Computed values

At the r2SCAN level, Y2NBi (No. 129) (+4.5% shear deformation between [100] and [001]) shows a DOS near E_F (about ±0.2 eV) of 0.063 states/eV per atom, an elastic strain energy of 3.424 meV atom⁻¹ and a shear stress of 1.044 GPa.
At the PET-OMat-S+D3(BJ) (machine-learned potential) level, C9H5F3MoO3 (No. 1) (at 8 GPa) (remark: without LO-TO splitting) shows an ω_max(Γ) of 3290 1/cm. As measured, C9H5F3MoO3 (P1) at ambient pressure has a highest zone-centre phonon of 3126 cm⁻¹ (ATR infrared spectroscopy).
At the MS0 level, Y5HfN6 (C2/m) (at 15 GPa) shows a computed E_g of 0.0 eV.
At the r2SCAN+rVV10 level, CaO shows a V/N of 14 Å^3/atom. In experiments on it, the volume is 13.92 Å³/atom (298 K, diffraction).
According to PBEsol, Co4LaSi (No. 65) has an E_f of -0.3 eV/atom.
According to PET-OMat-S (machine-learned potential), Cu3S2Se (No. 160) has an E_f of -0.2 eV/atom.
At the M06-SX level, Cu2MgSiTe3S (No. 7) shows a strong-absorption onset (α = 10 μm⁻¹) of 2.840 eV, an optical reflectance for 589 nm light of 26.06 %, an index of refraction at 589 nm of 3.085, an extinction coefficient at 589 nm of 0.014, an index of refraction at 193 nm of 2.357 and an extinction coefficient at 193 nm of 2.049.
At the PBEsol level, AlCs2H4F (No. 123) shows a V/N of 19 Å^3/atom.
According to r2SCAN+D3(BJ), 1T-PtSe2 (No. 164) has an a-axis lattice constant of 3.732 Å, a theoretical density of 9.325 g/cm^3, an average nearest-neighbor distance of 2.514 Å, a shortest Se nearest-neighbour distance of 2.514 Å and a maximum distance from Se to its first-shell neighbors of 2.514 Å. As measured, it has a = 3.728, c = 5.031 Å (diffraction) and a density of 9.53 g/cm³.
According to r2SCAN+D3(BJ)-ATM, C8H5ClN4 (P-1) has a CBM effective mass of 2.30 m0.
At the PBEsol level, ordered EuMg0.5Zn0.5Al3 (No. 21) shows a V/N of 21 Å^3/atom.
At the HISS level, Nb3Co8Zn (P3m1) (remark: doubtful: it relaxed to a cell whose proportions differ from the given one's by over 8%) shows a net spin moment of 1.4 Bohr magnetons per atom.